compound  symmetry  system  measured  functional  result
quartz (SiO2)  P3221  pressurized to 1.5 GPa  SiO2 (P42/mnm) at ambient pressure: optical gap = 8.75 eV (single crystal, 290 K, optical absorption threshold)  PBE0+D4  theoretical Eg^dir 8.821 eV
ordered Ge0.2Si0.8C  P3m1  -  -  GFN1-xTB (tight binding)  electron effective mass m* 0.83 m0